{"formula": "D023 hafnium trialuminide", "xc": "DFT (PBEsol)", "formation enthalpy [eV atom⁻¹]": -0.41, "measured": "formation enthalpy -148 kJ/mol (powder, 300 K, high-temperature direct drop calorimetry)"}
{"formula": "Fe11Os5", "sg": "P4/mmm", "xc": "r2SCAN meta-GGA", "formation enthalpy [eV atom⁻¹]": 0.08}
{"formula": "TiNb2C2", "sg": "C2/c", "xc": "r2SCAN+rVV10", "formation enthalpy [eV atom⁻¹]": -0.72}
{"formula": "La2Mg2Sb3", "sg": "R-3m", "xc": "r2SCAN+rVV10", "formation enthalpy [eV atom⁻¹]": -1.08}
{"formula": "MgFeIr", "sg": "Imma", "xc": "r2SCAN meta-GGA", "formation enthalpy [eV atom⁻¹]": -0.24}
{"formula": "Ca2CdSe3", "sg": "Cc", "xc": "r2SCAN+rVV10", "formation enthalpy [eV atom⁻¹]": -1.55}
{"formula": "BaCu9Ga4", "sg": "I4/mcm", "xc": "r2SCAN meta-GGA", "formation enthalpy [eV atom⁻¹]": -0.19}
{"formula": "Be16Ge8Si8BiP31", "sg": "P1", "xc": "r2SCANh", "formation enthalpy [eV atom⁻¹]": -0.37}
{"formula": "SiSe15O32", "sg": "Cm", "xc": "HSE06+D3", "formation enthalpy [eV atom⁻¹]": -0.75}
{"formula": "Ca3Ga3N5", "sg": "P-1", "xc": "r2SCAN+rVV10", "formation enthalpy [eV atom⁻¹]": -0.90}
{"formula": "MnAl7Ru8O32", "sg": "P-1", "xc": "HSE06 hybrid DFT", "formation enthalpy [eV atom⁻¹]": -1.75}
{"formula": "BiCuS", "sg": "Pnma", "xc": "r2SCAN+rVV10", "formation enthalpy [eV atom⁻¹]": -0.16}